r2SCAN predicts that the (101̄) surface plane of CaMg₂NiGe₃ (space group No. 12) (no spin) has a work function of 3.3 eV.
r2SCAN, of the electrons alone, at long wavelengths predicts that MgHfN₂ (space group No. 166) has a birefringence of 0.384 and a refractive index of 2.681.
Ziman's formula (on r2SCAN's electron-phonon coupling, with PBEsol's spin-orbit correction) gives Zr6PtBi2 (space group P-62m) a rise of the phonon-limited resistivity with temperature at 300 K in r2SCAN, with any correction for spin-orbit coupling of 0.353 % per K.
r2SCAN predicts that Sc₃Ni₄Ge₂Si₂ (space group No. 71) has a density of 5.91 g/cm³, an energy above competing phases of 75 meV/atom, a cohesive energy of 5.12 eV/atom and a states at Fermi level of 0.54 per eV per atom.
r2SCAN predicts that YbF2 (space group Fm-3m) has a free path beyond which half of the heat is carried at 300 K by the Boltzmann equation in r2SCAN of 11.8 nm and a share of the heat-carrying phonons' scattering that is by four-phonon collisions at 300 K by the Boltzmann equation in r2SCAN of 8.1 %.
r2SCAN predicts that NiNbO₄ (space group No. 109) has a shear modulus of 89 GPa and a Young's modulus of 231 GPa.
phonons at Γ and the response to a field (r2SCAN+rVV10) predicts that BaY₂Te₄ (space group No. 62) has a static permittivity, as AMSET was given it of 14.9 and a polar phonon's effective energy of 21 meV.
r2SCAN+rVV10 predicts that the (101) surface plane of chalcopyrite ZnSiAs₂ (space group No. 122) has a surface energy of 1.0 J/m2.
DD-r2SCANH with spin-orbit coupling predicts that half-Heusler ZrNiSn (space group F-43m) has a calculated band gap of 0.8 eV. In the lab, it shows a band gap of 0.46 eV (activation of high-temperature resistivity).
r2SCAN, against HSE06's band edges predicts that a Li-for-Mg substitution (Li_Mg) in olivine-type Mg₂GeSe₄ has a defect's donor level, below the conduction-band bottom of 1.91 eV, a defect's acceptor level, above the valence-band top of 0.56 eV and a defect's deepest level, from the nearer band edge of 0.56 eV.
Boltzmann equation in r2SCAN gives LiAsO₃ (space group No. 15) a share of the lattice thermal conductivity that is tunnelling between modes at 300 K by the Boltzmann equation in r2SCAN of 28.67 %, a ratio of the best direction's lattice thermal conductivity to the worst's at 300 K by the Boltzmann equation in r2SCAN of 2.05, a lattice thermal conductivity in r2SCAN at 300 K in the worst direction of 1.46 W/(m K), a mean width of the phonons, as a share of their frequency, at 300 K by the Boltzmann equation in r2SCAN of 7.13 % and a mean lattice thermal conductivity at 300 K by the Boltzmann equation in r2SCAN of 1.98 W/(m K).
DD-RSH-CAM with spin-orbit coupling gives BaY₂Se₄ (space group No. 62) a calculated band gap of 2.4 eV.